DFT results

Experimentally, LaVO4 (monoclinic monazite, P21/c) has a band gap of 3.5 eV (powder).
Task: estimate the DFT-PBE result for tetragonal lanthanum vanadate (I41/amd).
Answer: calculated Eg 3.03 eV